Computed values

GeP (C2/m) by r²SCAN → density 3.23 g/cm³, energy above competing phases 59 meV/atom, cohesive energy 3.60 eV/atom [lab value: GeP (tetragonal high-pressure phase (distorted NaCl), quenched, I4mm): density 4.9 g/cm³ (X-ray density)]
As$_2$PoTe$_2$ (C2/m, no. 12) by PET-MAD, harmonic (on a structure that the potential relaxed and DFT didn't) → lowest optical phonon at Γ (negative if imaginary) by a learned potential 28 cm⁻¹, highest phonon at Γ without the LO shift by a learned potential 196 cm⁻¹, lowest phonon among the waves that double the cell (negative if imaginary) by a learned potential 17 cm⁻¹, most imaginary phonon (negative, or 0 if there is none) by a learned potential 0 cm⁻¹, top of the phonon spectrum by a learned potential 201 cm⁻¹, mean phonon frequency by a learned potential 100 cm⁻¹
Cs$_2$O$_3$Te (P321, no. 150) by HSE → calculated band gap 4.76 eV
AgPtTe$_4$ (P$\bar{3}$m1, no. 164) by r²SCAN+rVV10 → volume 25.1 Å³/atom
Nb$_5$Sn$_2$V (P$\bar{4}$m2, no. 115) by GGA-PBE → bulk modulus 159 GPa
F$_2$Pb (P$\bar{3}$m1, no. 164) by HSE → calculated band gap 5.10 eV [lab value: F2Pb (Fm-3m): band gap 5.84 eV (298 K, reflectance)]
Cs$_4$PtSn$_4$ (P4$_2$/n, no. 86) by r²SCAN+rVV10 → volume 41.4 Å³/atom
In$_3$Te$_4$ (R$\bar{3}$m, no. 166) by r²SCAN+rVV10 → volume 31.0 Å³/atom
F$_6$NbV (Fm$\bar{3}$m, no. 225) by GGA-PBE → shear modulus 29 GPa, Young's modulus 79 GPa
Mn$_2$NpSi$_2$ (I4/mmm, no. 139) by r²SCAN → volume 17.0 Å³/atom
Fe(CN)2 (P-31m) by r²SCAN+rVV10 → formation energy 0.21 eV/atom
Mn3FeGaS6 (P3m1) by r²SCAN → magnetic moment 0.00 μB/atom